Computed values

At the PBE0@PBE level, zinc-blende indium phosphide(110) in F-43m (18.7 Å film) shows an electron affinity (EA) of 3.67 eV. Measurements on it find an electron affinity of 4.38 eV (single crystal, (110) face, photoelectric threshold minus gap).
According to HSE06@PBE, Ge2N2O(010) in Cmc21 (11.7 Å film) has an electron affinity (EA) of 4.51 eV.
According to DFT-r2SCAN, ordered Sn0.5Ge0.5(11-20) in R-3m (6.6 Å film, hydrogen-capped) has an electron affinity (EA) of 3.89 eV.
At the DFT (LDA) level, a nanosheet of GeSb2S2Te2 in R3m (1 layer) (remark: doubtful) shows an electron affinity (EA) of 5.00 eV.
According to r2SCAN+D3(BJ), a nanosheet of BiSbS3 in Cm (1 layer) (remark: doubtful) has an electron affinity (EA) of 4.95 eV.
At the HSE06@PBE level, Li2HOI(001) in Pnma (9.7 Å film) shows an electron affinity (EA) of 1.70 eV.
According to PBE0@PBE, a nanosheet of ordered W0.5Mo0.5S1.5Te0.5 in Pm (1 layer) (remark: doubtful) has an electron affinity (EA) of 3.72 eV.
At the DFT-PBEsol level, chalcopyrite-type zinc tin antimonide(110) (4.4 Å film) shows an electron affinity (EA) of 4.33 eV.
According to DFT (LDA), ordered Ga0.5Al0.5As0.5Sb0.5(11-20) in P3m1 (6.3 Å film) has an electron affinity (EA) of 4.81 eV.
According to DFT (LDA), ordered Mg0.5Zn0.5Se(10-10) in P63mc (7.2 Å film) has an electron affinity (EA) of 4.06 eV.
At the HSE06@PBE level, GeSi2(100) in Imm2 (7.8 Å film, hydrogen-capped) shows an electron affinity (EA) of 3.11 eV.
According to HSE06@PBE, a (010)-oriented film of ordered Hf0.5Zr0.5O2 (about 10 Å thick (on the ordered crystal's own axes), with Se for the outermost O) has an electron affinity (EA) of 3.88 eV.
At the DFT-PBE level, the (110) surface of nantokite (copper(I) chloride) (11.2 Å film) shows an electron affinity (EA) of 3.96 eV.
According to HSE06@PBE, a sheet of Si3C5 in Cm (1 layer) (remark: doubtful) has an electron affinity (EA) of 3.79 eV.
According to DFT-PBE, sodium yttrium sulfide(11-20) in R-3m (8.0 Å film) has an electron affinity (EA) of 2.57 eV.
According to DFT-PBEsol, the (010) surface of InAlP2 in Cm (4.0 Å film) has an electron affinity (EA) of 3.75 eV.
At the DFT-HSE06 level, cadmium oxide(110) in F-43m (10.9 Å film) shows an electron affinity (EA) of 5.10 eV.
At the WC level, a nanosheet of ordered WTe1.5S0.5 (remark: doubtful) shows an electron affinity (EA) of 3.42 eV.
According to DFT-PBE, neutral V_Te (site 1 of 6) in a sheet of Bi3SbTe6 (20-atom cell) has an electron affinity (EA) of 4.36 eV.
At the DFT-PBE level, wurtzite cadmium sulphide(11-20) (8.2 Å film) shows an electron affinity (EA) of 4.20 eV. When CdS (P63mc) is measured, the electron affinity is 4.8 eV (single crystal, photoemission).
According to DFT-PBE, a nanosheet of Ga3Te2Se (remark: doubtful) has an electron affinity (EA) of 3.81 eV.
According to DFT-PBEsol, zinc metasilicate(100) in C2/m (11.8 Å film) has an electron affinity (EA) of 4.91 eV.
According to DFT (LDA), IrSbS(100) in Pmn21 (3.8 Å film) has an electron affinity (EA) of 4.70 eV.
At the PBE+D3(BJ) level, KSbO2(001) in C2/c (6.9 Å film) shows an electron affinity (EA) of 2.53 eV.
At the revPBE+D3 level, the (111) surface of Mg3P2 in Pn-3m (13.8 Å film) shows an electron affinity (EA) of 2.46 eV.
At the DFT (LDA) level, a nanosheet of Hf2ZrSSe5 in Cm (2 layers) (remark: doubtful) shows an electron affinity (EA) of 5.29 eV.
At the PW91 level, magnesium oxide(001) in Fm-3m (12.6 Å film) shows an electron affinity (EA) of 1.64 eV. In experiments on MgO (Fm-3m), the electron affinity is 0.85 eV.
According to DFT-r2SCAN, the (100) surface of arsenopyrite (iron arsenic sulfide) (15.6 Å film) (remark: doubtful) has an electron affinity (EA) of 4.84 eV.
At the DFT (LDA) level, a sheet of Hf3ZrS5Se3 in Pm (2 layers) shows an electron affinity (EA) of 5.52 eV.
At the DFT-PBE level, Sc2InN3(010) in Immm (9.2 Å film) shows an electron affinity (EA) of 2.87 eV.
At the DFT-PBEsol level, the (110) surface of diamond cubic Si in Fd-3m (5.8 Å film, hydrogen-capped) shows an electron affinity (EA) of 3.45 eV.
At the DFT-r2SCAN level, a nanosheet of ordered W0.5Mo0.5S1.5Se0.5 in Cm (1 layer) (remark: doubtful) shows an electron affinity (EA) of 3.72 eV.